Computed values

| crystal | space group | system | method | volume [Å³/atom] | measured |
|---|---|---|---|---|---|
| NbTiC2 | R-3m | - | LDA | 10.3 | - |
| ordered Sn0.25Si0.75 | P3m1 | - | PET-MAD-S 1.6 (machine-learned potential) | 23.6 | - |
| Cu4Mn | R-3m | at 4.5 GPa | GGA-PBE | 11.7 | - |
| face-centered cubic Pd | - | - | LDA | 14.2 | volume 14.71 Å³/atom (diffraction) |
| K6BiSbO8 | P2 | - | GGA-PBE | 17.5 | - |
| K2TaSbO6 | P4/mmm | under 4 GPa | GGA-PBEsol | 12.4 | - |
| epsilon-InSe | P-6m2 | +1.5% biaxial strain in the (0001) plane | PBE+D4 | 29.7 | - |
| Co3Ni2Si10 | C2/m | -2% uniaxial deformation along [100] | LDA | 12.2 | - |
| Au2Ga2SeTe3 | Pmm2 | under 4.5 GPa | GGA-PBEsol | 21.6 | - |
| Au3In4Sn2 | P-3m1 | ordered P-3m1 structure with 33% unlike-atom pairs | GGA-PBEsol | 23.8 | - |
| Na6SbPTe8 | Amm2 | - | r²SCAN | 31.7 | - |
| Ga2AlNAs2 | Imm2 | - | GGA-PBEsol | 18.0 | - |
| La2TaNbO8 | C2 | - | MACE-MPA-0 (machine-learned potential) | 14.2 | - |
| Li3Ag | I4/mmm | - | PW91 | 16.9 | - |
| TiMoN2 | P-6m2 | biaxially strained by -1.5% in the (0001) plane | GGA-PBEsol | 9.5 | - |
| Ca2Ni5Ga6Al6 | R-3m | - | GGA-PBE | 15.8 | - |